MoSi2-type Ti$_{2}$Zn by DFT-PBEsol => ratio of the largest to the smallest principal resistivity 1.09, intrinsic (phonon-limited) resistivity along the easy transport direction at 300 K 44.95 μΩ-cm, square-wire resistivity ρ (w = 8 nm, T = 300 K) 56.0 μΩ-cm
YCu$_{2}$Ge$_{2}$ in I4/mmm by DFT-PBEsol => ratio of the largest to the smallest principal resistivity 1.02, intrinsic (phonon-limited) resistivity along the easy transport direction at 300 K 12.37 μΩ-cm, square-wire resistivity ρ (w = 8 nm, T = 300 K) 31.6 μΩ-cm
V$_{4}$AuAlC$_{2}$ in P$\bar{6}$m2 by DFT-PBEsol => ratio of the largest to the smallest principal resistivity 3.12, intrinsic (phonon-limited) resistivity along the easy transport direction at 300 K 15.29 μΩ-cm, square-wire resistivity ρ (w = 8 nm, T = 300 K) 26.3 μΩ-cm
protactinium mononitride in Fm$\bar{3}$m by DFT-PBEsol => ratio of the largest to the smallest principal resistivity 1.00, intrinsic (phonon-limited) resistivity along the easy transport direction at 300 K 2.48 μΩ-cm, square-wire resistivity ρ (w = 8 nm, T = 300 K) 11.6 μΩ-cm, Drude scattering time τ at 300 K 77.6 fs, plasma frequency (PBEsol) 5.05 eV, electron-phonon resistivity at 77 K in the Ziman approximation 0.31 μΩ-cm
ScZnGa$_{2}$ in P4/mmm by DFT-PBEsol => ratio of the largest to the smallest principal resistivity 1.12, intrinsic (phonon-limited) resistivity along the easy transport direction at 300 K 8.73 μΩ-cm, square-wire resistivity ρ (w = 8 nm, T = 300 K) 22.6 μΩ-cm, Drude scattering time τ at 300 K 15.6 fs, plasma frequency (PBEsol) 5.78 eV, electron-phonon resistivity at 77 K in the Ziman approximation 1.42 μΩ-cm
cubic lanthanum dihydride by DFT-PBEsol => ratio of the largest to the smallest principal resistivity 1.00, intrinsic (phonon-limited) resistivity along the easy transport direction at 300 K 15.92 μΩ-cm, square-wire resistivity ρ (w = 8 nm, T = 300 K) 31.9 μΩ-cm, Drude scattering time τ at 300 K 19.8 fs, plasma frequency (PBEsol) 3.94 eV, electron-phonon resistivity at 77 K in the Ziman approximation 2.79 μΩ-cm [expt.: LaH2 (Fm-3m): plasma energy 3.88 eV (film, ellipsometry)]
CuAu-type NaBi by DFT-PBEsol => ratio of the largest to the smallest principal resistivity 2.75, intrinsic (phonon-limited) resistivity along the easy transport direction at 300 K 18.60 μΩ-cm, square-wire resistivity ρ (w = 8 nm, T = 300 K) 24.9 μΩ-cm, Drude scattering time τ at 300 K 3.9 fs, plasma frequency (PBEsol) 7.28 eV, electron-phonon resistivity at 77 K in the Ziman approximation 5.77 μΩ-cm
MgPtBi in F$\bar{4}$3m by DFT-PBEsol => ratio of the largest to the smallest principal resistivity 1.00, intrinsic (phonon-limited) resistivity along the easy transport direction at 300 K 11.50 μΩ-cm, square-wire resistivity ρ (w = 8 nm, T = 300 K) 24.3 μΩ-cm, Drude scattering time τ at 300 K 12.9 fs, plasma frequency (PBEsol) 5.74 eV, electron-phonon resistivity at 77 K in the Ziman approximation 2.25 μΩ-cm
TiCuSn in P6$_{3}$mc by DFT-PBEsol => ratio of the largest to the smallest principal resistivity 4.88, intrinsic (phonon-limited) resistivity along the easy transport direction at 300 K 21.33 μΩ-cm, square-wire resistivity ρ (w = 8 nm, T = 300 K) 28.2 μΩ-cm, Drude scattering time τ at 300 K 16.0 fs, plasma frequency (PBEsol) 2.60 eV, electron-phonon resistivity at 77 K in the Ziman approximation 6.84 μΩ-cm
SrRuBH in P4/nmm by DFT-PBEsol => ratio of the largest to the smallest principal resistivity 14.76, intrinsic (phonon-limited) resistivity along the easy transport direction at 300 K 60.19 μΩ-cm, square-wire resistivity ρ (w = 8 nm, T = 300 K) 84.0 μΩ-cm, Drude scattering time τ at 300 K 14.2 fs, plasma frequency (PBEsol) 1.99 eV, electron-phonon resistivity at 77 K in the Ziman approximation 12.20 μΩ-cm
YAlC in Cmcm by DFT-PBEsol => ratio of the largest to the smallest principal resistivity 1.89, intrinsic (phonon-limited) resistivity along the easy transport direction at 300 K 14.63 μΩ-cm, square-wire resistivity ρ (w = 8 nm, T = 300 K) 39.7 μΩ-cm, Drude scattering time τ at 300 K 29.6 fs, plasma frequency (PBEsol) 2.83 eV, electron-phonon resistivity at 77 K in the Ziman approximation 1.73 μΩ-cm
Ba$_{2}$Cd in I4/mmm by DFT-PBEsol => ratio of the largest to the smallest principal resistivity 1.50, intrinsic (phonon-limited) resistivity along the easy transport direction at 300 K 36.38 μΩ-cm, square-wire resistivity ρ (w = 8 nm, T = 300 K) 50.7 μΩ-cm
YbRh2Ge2 in I4/mmm by DFT-PBEsol => ratio of the largest to the smallest principal resistivity 2.06, intrinsic (phonon-limited) resistivity along the easy transport direction at 300 K 8.44 μΩ-cm, square-wire resistivity ρ (w = 8 nm, T = 300 K) 19.5 μΩ-cm, Drude scattering time τ at 300 K 25.6 fs, plasma frequency (PBEsol) 3.85 eV, electron-phonon resistivity at 77 K in the Ziman approximation 2.20 μΩ-cm
Lu$_{2}$SnI$_{2}$ in P$\bar{3}$m1 by DFT-PBEsol => ratio of the largest to the smallest principal resistivity 16.39, intrinsic (phonon-limited) resistivity along the easy transport direction at 300 K 60.54 μΩ-cm
ordered Na$_{0.5}$Li$_{0.5}$Hg in Cmcm by DFT-PBEsol => ratio of the largest to the smallest principal resistivity 2.30, intrinsic (phonon-limited) resistivity along the easy transport direction at 300 K 18.07 μΩ-cm, square-wire resistivity ρ (w = 8 nm, T = 300 K) 27.1 μΩ-cm, Drude scattering time τ at 300 K 6.7 fs, plasma frequency (PBEsol) 5.74 eV, electron-phonon resistivity at 77 K in the Ziman approximation 5.07 μΩ-cm
NbBe in Cmcm by DFT-PBEsol => ratio of the largest to the smallest principal resistivity 1.78, intrinsic (phonon-limited) resistivity along the easy transport direction at 300 K 21.94 μΩ-cm, square-wire resistivity ρ (w = 8 nm, T = 300 K) 28.1 μΩ-cm, Drude scattering time τ at 300 K 5.9 fs, plasma frequency (PBEsol) 5.36 eV, electron-phonon resistivity at 77 K in the Ziman approximation 4.25 μΩ-cm
SrHfP$_{2}$ in R$\bar{3}$m by DFT-PBEsol => ratio of the largest to the smallest principal resistivity 1.27, intrinsic (phonon-limited) resistivity along the easy transport direction at 300 K 29.45 μΩ-cm, square-wire resistivity ρ (w = 8 nm, T = 300 K) 82.1 μΩ-cm
Zr2CN in R-3m by DFT-PBEsol => ratio of the largest to the smallest principal resistivity 1.01, intrinsic (phonon-limited) resistivity along the easy transport direction at 300 K 11.59 μΩ-cm, square-wire resistivity ρ (w = 8 nm, T = 300 K) 26.1 μΩ-cm, Drude scattering time τ at 300 K 10.0 fs, plasma frequency (PBEsol) 6.49 eV, electron-phonon resistivity at 77 K in the Ziman approximation 0.69 μΩ-cm
ScNiAsH in P4/nmm by DFT-PBEsol => ratio of the largest to the smallest principal resistivity 1.46, intrinsic (phonon-limited) resistivity along the easy transport direction at 300 K 17.33 μΩ-cm, square-wire resistivity ρ (w = 8 nm, T = 300 K) 29.0 μΩ-cm
Hf$_{2}$BiP in P6$_{3}$/mmc by DFT-PBEsol => ratio of the largest to the smallest principal resistivity 1.01, intrinsic (phonon-limited) resistivity along the easy transport direction at 300 K 27.92 μΩ-cm, square-wire resistivity ρ (w = 8 nm, T = 300 K) 75.1 μΩ-cm
ZrCuGeAs in P4/nmm by DFT-PBEsol => ratio of the largest to the smallest principal resistivity 3.86, intrinsic (phonon-limited) resistivity along the easy transport direction at 300 K 13.06 μΩ-cm, square-wire resistivity ρ (w = 8 nm, T = 300 K) 53.4 μΩ-cm
Ti$_{2}$CS in P6$_{3}$/mmc by DFT-PBEsol => ratio of the largest to the smallest principal resistivity 1.18, intrinsic (phonon-limited) resistivity along the easy transport direction at 300 K 14.10 μΩ-cm, square-wire resistivity ρ (w = 8 nm, T = 300 K) 42.0 μΩ-cm, Drude scattering time τ at 300 K 42.2 fs, plasma frequency (PBEsol) 2.79 eV, electron-phonon resistivity at 77 K in the Ziman approximation 0.67 μΩ-cm
EuGe2-type strontium digermanide by DFT-PBEsol => ratio of the largest to the smallest principal resistivity 2.75, intrinsic (phonon-limited) resistivity along the easy transport direction at 300 K 37.13 μΩ-cm, square-wire resistivity ρ (w = 8 nm, T = 300 K) 96.2 μΩ-cm, Drude scattering time τ at 300 K 22.6 fs, plasma frequency (PBEsol) 2.14 eV, electron-phonon resistivity at 77 K in the Ziman approximation 8.40 μΩ-cm
Cu$_{3}$TiTe$_{2}$S$_{2}$ in Cmm2 by DFT-PBEsol => ratio of the largest to the smallest principal resistivity 5.92, intrinsic (phonon-limited) resistivity along the easy transport direction at 300 K 43.85 μΩ-cm, square-wire resistivity ρ (w = 8 nm, T = 300 K) 49.2 μΩ-cm, Drude scattering time τ at 300 K 10.0 fs, plasma frequency (PBEsol) 2.24 eV, electron-phonon resistivity at 77 K in the Ziman approximation 18.22 μΩ-cm
Ba$_{2}$Ag$_{3}$Cd in Imm2 by DFT-PBEsol => ratio of the largest to the smallest principal resistivity 1.50, intrinsic (phonon-limited) resistivity along the easy transport direction at 300 K 29.65 μΩ-cm, square-wire resistivity ρ (w = 8 nm, T = 300 K) 41.1 μΩ-cm, Drude scattering time τ at 300 K 8.5 fs, plasma frequency (PBEsol) 4.07 eV, electron-phonon resistivity at 77 K in the Ziman approximation 8.00 μΩ-cm
PaBC in Cmcm by DFT-PBEsol => ratio of the largest to the smallest principal resistivity 22.71, intrinsic (phonon-limited) resistivity along the easy transport direction at 300 K 6.85 μΩ-cm, square-wire resistivity ρ (w = 8 nm, T = 300 K) 14.3 μΩ-cm, Drude scattering time τ at 300 K 26.8 fs, plasma frequency (PBEsol) 3.72 eV, electron-phonon resistivity at 77 K in the Ziman approximation 1.01 μΩ-cm
Na$_{2}$Ca$_{2}$N in R$\bar{3}$m by DFT-PBEsol => ratio of the largest to the smallest principal resistivity 26.95, intrinsic (phonon-limited) resistivity along the easy transport direction at 300 K 5.22 μΩ-cm, square-wire resistivity ρ (w = 8 nm, T = 300 K) 17.5 μΩ-cm
CaNiGeH in P4/nmm by DFT-PBEsol => ratio of the largest to the smallest principal resistivity 5.35, intrinsic (phonon-limited) resistivity along the easy transport direction at 300 K 16.46 μΩ-cm, square-wire resistivity ρ (w = 8 nm, T = 300 K) 25.2 μΩ-cm
SrPd$_{2}$Si$_{2}$ in I4/mmm by DFT-PBEsol => ratio of the largest to the smallest principal resistivity 1.37, intrinsic (phonon-limited) resistivity along the easy transport direction at 300 K 18.13 μΩ-cm, square-wire resistivity ρ (w = 8 nm, T = 300 K) 28.0 μΩ-cm, Drude scattering time τ at 300 K 7.8 fs, plasma frequency (PBEsol) 5.31 eV, electron-phonon resistivity at 77 K in the Ziman approximation 3.78 μΩ-cm
HfZrZnN in Cmcm by DFT-PBEsol => ratio of the largest to the smallest principal resistivity 3.24, intrinsic (phonon-limited) resistivity along the easy transport direction at 300 K 39.04 μΩ-cm, square-wire resistivity ρ (w = 8 nm, T = 300 K) 47.3 μΩ-cm, Drude scattering time τ at 300 K 7.9 fs, plasma frequency (PBEsol) 3.29 eV, electron-phonon resistivity at 77 K in the Ziman approximation 9.41 μΩ-cm